{"compound": "C₄H₆N₄O₃Se₂", "space_group": "P-1, No. 2", "system": "-1.6% equibiaxial strain in (100)", "method": "r²SCAN+D3(BJ)", "lattice constant a [Å]": 5.506, "lattice constant b [Å]": 8.718, "lattice constant c [Å]": 9.305, "density [g/cm³]": 2.524, "mean distance to the nearest neighbour [Å]": 1.259, "shortest distance from O to its first shell of neighbours [Å]": 1.235}
{"compound": "cobalt monoboride", "space_group": "I4₁/amd, No. 141", "system": "-1% equibiaxial strain in (001)", "method": "r2SCAN", "lattice constant a [Å]": 2.900, "lattice constant c [Å]": 14.36, "density [g/cm³]": 7.669, "mean distance to the nearest neighbour [Å]": 1.925, "shortest distance from B to its first shell of neighbours [Å]": 1.798, "longest distance from B to its first shell of neighbours [Å]": 1.798, "experiment": "unstrained CoB (orthorhombic, Pnma): density 7.32 g/cm³"}
{"compound": "Ti₄CrN₄", "space_group": "I4/m, No. 87", "system": "+1.2% equibiaxial strain in (001)", "method": "r2SCAN", "lattice constant a [Å]": 6.670, "lattice constant c [Å]": 4.210, "density [g/cm³]": 5.309, "mean distance to the nearest neighbour [Å]": 2.023, "shortest distance from Ti to its first shell of neighbours [Å]": 2.014, "longest distance from Ti to its first shell of neighbours [Å]": 2.185}
{"compound": "ordered Ta₀.₅Nb₀.₅Co₂Mo", "space_group": "P-4m2, No. 115", "method": "r2SCAN", "lattice constant a [Å]": 4.227, "lattice constant c [Å]": 5.974, "density [g/cm³]": 10.91, "mean distance to the nearest neighbour [Å]": 2.580, "shortest distance from Ta to its first shell of neighbours [Å]": 2.583, "longest distance from Ta to its first shell of neighbours [Å]": 2.598}
{"compound": "C10H8", "space_group": "P21/c", "method": "r²SCAN+D3(BJ)", "lattice constant a [Å]": 7.729, "lattice constant b [Å]": 5.871, "lattice constant c [Å]": 7.978, "density [g/cm³]": 1.291, "mean distance to the nearest neighbour [Å]": 1.120, "β of the conventional cell [°]": 114.3, "experiment": "a = 5.708, b = 9.068, c = 14.421 Å (single crystal, 173 K, single-crystal X-ray diffraction, on the paper's own axes)"}
{"compound": "V₃Cr₄", "space_group": "R-3, No. 148", "system": "-0.5% [0001] uniaxial strain", "method": "r2SCAN", "lattice constant a [Å]": 10.81, "lattice constant c [Å]": 4.970, "density [g/cm³]": 7.151, "mean distance to the nearest neighbour [Å]": 2.480, "shortest distance from Cr to its first shell of neighbours [Å]": 2.478, "longest distance from Cr to its first shell of neighbours [Å]": 2.525}
{"compound": "Hf₂TlC MAX phase", "system": "-3% [0001] uniaxial strain", "method": "r2SCAN", "lattice constant a [Å]": 3.349, "lattice constant c [Å]": 14.29, "density [g/cm³]": 13.72, "mean distance to the nearest neighbour [Å]": 2.468, "shortest distance from Hf to its first shell of neighbours [Å]": 2.267, "longest distance from Hf to its first shell of neighbours [Å]": 2.267, "experiment": "unstrained Hf2TlC (Cr2AlC type (H-phase), P63/mmc): a = 3.32, c = 14.63 Å; unstrained Hf2TlC (M2AX (211 MAX phase), P63/mmc): density 13.65 g/cm³ (theoretical density from lattice parameters)"}
{"compound": "AuCuBr₆", "space_group": "R-3, No. 148", "system": "-2% equibiaxial strain in (0001)", "method": "r2SCAN", "lattice constant a [Å]": 6.445, "lattice constant c [Å]": 17.56, "density [g/cm³]": 5.833, "mean distance to the nearest neighbour [Å]": 2.539, "shortest distance from Au to its first shell of neighbours [Å]": 2.571, "longest distance from Au to its first shell of neighbours [Å]": 2.571}
{"compound": "distrontium stannate", "space_group": "P2₁/c, No. 14", "method": "r2SCAN", "lattice constant a [Å]": 6.112, "lattice constant b [Å]": 7.483, "lattice constant c [Å]": 11.16, "density [g/cm³]": 5.138, "mean distance to the nearest neighbour [Å]": 2.105, "β of the conventional cell [°]": 114.9}
{"compound": "VMo₃", "space_group": "Fm-3m, No. 225", "method": "r2SCAN", "lattice constant a [Å]": 6.222, "density [g/cm³]": 9.342, "mean distance to the nearest neighbour [Å]": 2.694, "shortest distance from Mo to its first shell of neighbours [Å]": 2.694, "longest distance from Mo to its first shell of neighbours [Å]": 2.694}
{"compound": "6R-TaSe2", "space_group": "R3m", "system": "+0.5% biaxial strain in the (0001) plane", "method": "r²SCAN+D3(BJ)", "lattice constant a [Å]": 3.483, "lattice constant c [Å]": 37.79, "density [g/cm³]": 8.503, "mean distance to the nearest neighbour [Å]": 2.593, "shortest distance from Se to its first shell of neighbours [Å]": 2.589, "longest distance from Se to its first shell of neighbours [Å]": 2.599, "experiment": "unstrained TaSe2 (2H, P63/mmc): density 8.669 g/cm³; unstrained TaSe2 (6R, R3m): a = 3.456 Å"}
{"compound": "AuAl", "space_group": "P2₁/m, No. 11", "system": "+0.5% [001] uniaxial strain", "method": "r2SCAN", "lattice constant a [Å]": 6.370, "lattice constant b [Å]": 3.323, "lattice constant c [Å]": 6.472, "density [g/cm³]": 10.87, "mean distance to the nearest neighbour [Å]": 2.602, "shortest distance from Au to its first shell of neighbours [Å]": 2.591, "experiment": "unstrained AuAl (monoclinic B31, P21/m): density 10.7 g/cm³"}
{"compound": "HgAsSb", "space_group": "P3m1, No. 156", "system": "-1% equibiaxial strain in (0001)", "method": "r2SCAN", "lattice constant a [Å]": 4.006, "lattice constant c [Å]": 5.847, "density [g/cm³]": 8.118, "mean distance to the nearest neighbour [Å]": 2.865, "shortest distance from Hg to its first shell of neighbours [Å]": 3.132, "longest distance from Hg to its first shell of neighbours [Å]": 3.248}
{"compound": "InGa₂Al₃As₆", "space_group": "P3m1, No. 156", "system": "+1.6% [11-20] uniaxial strain", "method": "HSE06", "lattice constant a [Å]": 4.052, "lattice constant c [Å]": 19.99, "density [g/cm³]": 4.542, "mean distance to the nearest neighbour [Å]": 2.475, "shortest distance from As to its first shell of neighbours [Å]": 2.451, "longest distance from As to its first shell of neighbours [Å]": 2.636}
{"compound": "HoSH", "space_group": "P-6m2", "method": "PBEsol", "lattice constant a [Å]": 3.678, "lattice constant c [Å]": 3.649, "density [g/cm³]": 7.692, "mean distance to the nearest neighbour [Å]": 2.349}
{"compound": "Cs₂GeI₄", "space_group": "I4/mmm, No. 139", "method": "PBEsol", "lattice constant a [Å]": 5.796, "lattice constant c [Å]": 18.88, "density [g/cm³]": 4.430, "mean distance to the nearest neighbour [Å]": 3.181}
{"compound": "Ni₄Au₃", "space_group": "I4/mmm, No. 139", "system": "in the ferromagnetic phase", "method": "r2SCAN", "lattice constant a [Å]": 2.784, "lattice constant c [Å]": 24.55, "density [g/cm³]": 14.41, "mean distance to the nearest neighbour [Å]": 2.517}
{"compound": "ZrVI₆", "space_group": "P-31m, No. 162", "method": "r²SCAN+D3(BJ)", "lattice constant a [Å]": 7.209, "lattice constant c [Å]": 6.744, "density [g/cm³]": 4.944, "mean distance to the nearest neighbour [Å]": 2.836}
{"compound": "La₄SnPbGe₄", "space_group": "P4/m, No. 83", "method": "r2SCAN", "lattice constant a [Å]": 7.769, "lattice constant c [Å]": 4.461, "density [g/cm³]": 7.228, "mean distance to the nearest neighbour [Å]": 2.900}
{"compound": "CsCl-type lead monotelluride", "method": "r2SCAN", "lattice constant a [Å]": 3.988, "density [g/cm³]": 8.765, "mean distance to the nearest neighbour [Å]": 3.454, "experiment": "PbTe (altaite, Fm-3m): density 8.2 g/cm³"}
{"compound": "LaPtPb₂Si", "space_group": "I4mm, No. 107", "system": "-1.2% [110] uniaxial strain", "method": "r2SCAN", "lattice constant a [Å]": 4.766, "lattice constant c [Å]": 10.86, "density [g/cm³]": 10.46, "mean distance to the nearest neighbour [Å]": 2.717, "shortest distance from Pb to its first shell of neighbours [Å]": 2.795, "longest distance from Pb to its first shell of neighbours [Å]": 2.926}
{"compound": "ordered Sc₀.₄In₀.₄Ga₀.₂N", "space_group": "R3m, No. 160", "system": "20 GPa", "method": "PBEsol", "lattice constant a [Å]": 3.118, "lattice constant c [Å]": 37.38, "density [g/cm³]": 7.272, "mean distance to the nearest neighbour [Å]": 2.169, "shortest distance from Sc to its first shell of neighbours [Å]": 2.166, "longest distance from Sc to its first shell of neighbours [Å]": 2.173}
{"compound": "Cu₂TlAlSe₄", "space_group": "I-42m, No. 121", "method": "r2SCAN", "lattice constant a [Å]": 5.779, "lattice constant c [Å]": 11.29, "density [g/cm³]": 5.939, "mean distance to the nearest neighbour [Å]": 2.450}
{"compound": "C16H8N2", "space_group": "P-1", "method": "HSE06+D3", "lattice constant a [Å]": 3.879, "lattice constant b [Å]": 8.376, "lattice constant c [Å]": 9.052, "density [g/cm³]": 1.383, "mean distance to the nearest neighbour [Å]": 1.168, "shortest distance from N to its first shell of neighbours [Å]": 1.157, "experiment": "a = 3.798, b = 8.391, c = 9.099 Å (103 K, X-ray diffraction, on the paper's own axes)"}